Computed values

KSbF4 [P4/nmm] / DFT-HSE06 / computed direct gap Eg^dir: 1.45 eV
Mg2IrH3 [Cmc21] / DFT-HSE06 / computed direct gap Eg^dir: 1.74 eV
AgSbP2S6 [P21] / DFT-HSE06 / computed direct gap Eg^dir: 2.58 eV
KSbCl2F2 [C2/c] / DFT-HSE06 / computed direct gap Eg^dir: 4.70 eV
Sr2(CO3)F2 [Cm] / DFT-HSE06 / computed direct gap Eg^dir: 6.82 eV
Pt2SeCl2 [I-4m2] / DFT-HSE06 / computed direct gap Eg^dir: 2.16 eV
defect chalcopyrite zinc aluminum selenide / DFT-HSE06 / computed direct gap Eg^dir: 3.30 eV; vs observed: band gap 3.52 eV (13 K, optical energy gap)
GeSb2Se4 [R-3m] / DFT-HSE06 / computed direct gap Eg^dir: 0.41 eV
MgAl2P2 [P63/mmc] / DFT-HSE06 / computed direct gap Eg^dir: 2.20 eV
LiNbO3-type magnesium titanate / DFT-HSE06 / computed direct gap Eg^dir: 5.38 eV / density: 3.94 g/cm³ / E_compound − E_competing phases: 24 meV per atom; vs observed: MgTiO3 (geikielite, R-3): band gap 3.7 eV; MgTiO3 (rhombohedral, R-3): density 3.84 g/cm³
Li2Th(CN2)3 [P6322] / DFT-HSE06 / computed direct gap Eg^dir: 5.00 eV
K2Pb2O3 [I213] / DFT-HSE06 / computed direct gap Eg^dir: 2.45 eV / computed Eg (with SOC): 1.76 eV